Computed values

## WRe, thin (010)-oriented layer, approximately 9 Å thick, {110} in cubic notation, with manganese replacing the outermost rhenium
DFT-PBE results
work function Φ: 4.7 eV

## Si2N2O (Cmc21), neutral N vacancy, 30-atom cell
mBJ results
total spin moment m$_{s}$ of the cell: 1 μ_B
maximum spin magnetic moment on a single atom: 0.208 μ_B

## Na$_{2}$GaAlO$_{4}$ (#12), V$_{O}^{0}$ center (next to 2 Al and 1 Ga), 32-atom cell, μ$_{i}$ = μ$_{i}$(pure element)
DFT-PBEsol results
defect formation energy: 6.0 eV

## MgTa2O6 (P42/mnm), (001) surface, 13.8 Å film
HSE06@PBE results
calculated lowest direct bandgap: 4.692 eV
measured: bulk MgTa2O6 (P42/mnm): band gap 4.28 eV (absorption edge in optical transmission)

## Mg$_{3}$CdO$_{4}$ (#221)
DFT-PBEsol results
shear modulus (VRH average): 96.28 GPa
E$_{Hill}$: 238.7 GPa
energy relative to the composition-weighted average of CdO and MgO in their Fm$\bar{3}$m forms: 109.7 meV atom⁻¹
Poisson's ratio (Voigt–Reuss–Hill average): 0.239
v$_{L}$ (polycrystal): 7.633 km/s
transverse elastic wave velocity in the polycrystal: 4.467 km/s

## Mg$_{2}$CdZnO$_{4}$ (#38)
PBE+D3 results
calculated lowest direct bandgap: 1.538 eV

## Mg2Zn3O5 (Imm2), N substituting for O (site 3 of 3), 20% N
AM05+U results
remark: doubtful: the moment doesn't fit the electron count, so bands are partly filled on this k-mesh
total spin moment m$_{s}$ of the cell: 0.714 μ_B
maximum spin magnetic moment on a single atom: 0.390 μ_B

## (0001) corundum-type Ga$_{2}$O$_{3}$ surface, thickness t = 6.7 Å
DFT-PBE results
valence band maximum below the vacuum level: 7.1 eV

## In2Ga3AlN6 (Cm)
DFT-PBEsol results
unit-cell edge length a: 12.14 Å
unit-cell edge length b: 3.271 Å
lattice parameter c: 7.796 Å

## GeSi$_{4}$ (#166), B$_{Si}$ center (site 3 of 4), sublattice concentration 1/32
DFT (r2SCAN) results
calculated width of the largest electronic gap close to E$_{F}$: 0.649 eV
calculated gap between the highest occupied and lowest unoccupied levels: 0.000 eV
measured: Si0.8Ge0.2 (alloy, amorphous): optical gap 1.62 eV (film, hydrogenated (a-Si1-xGex:H), glow discharge)

## Mn$_{3}$AlC (#221), B$_{C}$ center, 25% B-doped
DFT-PBEsol results
density of electronic states g(E) within roughly 0.4 eV on either side of the Fermi level: 0.876 states/eV per atom
electron spin polarization in an energy window around E$_{F}$: -28.45 %
total spin moment m$_{s}$ of the cell: 16.58 μ_B
maximum spin magnetic moment on a single atom: 1.215 μ_B

## AlIn$_{5}$TeSe$_{3}$S$_{2}$, 2D slab
DFT-PBE results
remark: doubtful: it includes the strain energy of another functional's geometry
E$_{mix}$ (reference: In$_{6}$TeSe$_{3}$S$_{2}$ and Al$_{6}$TeSe$_{3}$S$_{2}$ sheets of the same type): -6.889 meV atom⁻¹

## Ru$_{5}$Pt$_{3}$ (#25)
DFT (r2SCAN) results
density of electronic states g(E) within roughly 0.4 eV on either side of the Fermi level: 1.103 states/eV per atom

## In$_{2}$GaP$_{3}$ (#156), Ge$_{In}$ center (site 2 of 2), sublattice concentration 1/8
WC results
remark: doubtful: it includes the strain energy of another functional's geometry
energy of substitution: 0.9 eV

## Si$_{3}$C$_{2}$Ge (#5)
DFT-PBE results
calculated lowest direct bandgap: 0.424 eV

## K$_{2}$TaNbO$_{6}$ (#123), H$_{i}^{0}$ center, 40-atom host supercell
hybrid DFT (HSE06) results
calculated width of the largest electronic gap close to E$_{F}$: 2.620 eV
calculated gap between the highest occupied and lowest unoccupied levels: 0.000 eV
measured: undoped KTa0.5Nb0.5O3 (alloy): band gap 3.6 eV

## Ga4AlP5 (I-4m2)
DFT-PBEsol results
unit-cell edge length a: 3.851 Å
lattice parameter c: 27.20 Å

## HfGeZrTiO$_{8}$ (#3)
DFT-PBEsol results
transverse elastic wave velocity in the polycrystal: 3.013 km/s
Θ$_{D}$ (elastic): 436.3 K

## WZrSe$_{4}$, 2D slab
GFN1-xTB (tight binding) results
mean in-plane stiffness (2D Young's modulus): 56.16 N/m

## (100) RuCoSi$_{2}$ surface (#4), thickness t = 9.1 Å
DFT-PBEsol results
mean distance to the closest neighbouring atom: 2.301 Å
film thickness (nucleus to nucleus): 7.937 Å
shortest interatomic distance: 2.283 Å

## ZnCd2Hg3S3Te3 (Cm), neutral Te-on-Hg antisite (site 2 of 2), 36-atom cell
hybrid DFT (HSE06) results
calculated width of the largest electronic gap close to E$_{F}$: 0.556 eV
calculated gap between the highest occupied and lowest unoccupied levels: 0.556 eV

## (100) Ti$_{2}$Mo$_{3}$ surface (#12), thickness t = 12.7 Å
DFT (LDA) results
density of electronic states g(E) within roughly 0.2 eV on either side of the Fermi level: 1.172 states/eV per atom

## Ti2S3Se (P3m1), neutral Se vacancy, 24-atom cell, from the pure elements
optB88-vdW results
remark: doubtful: it includes the strain energy of another functional's geometry
defect formation energy: 2.5 eV

## InGa$_{2}$Al$_{2}$Sb$_{5}$ (#8)
HSE03 results
calculated width of the largest electronic gap close to E$_{F}$: 0.430 eV
calculated gap between the highest occupied and lowest unoccupied levels: 0.430 eV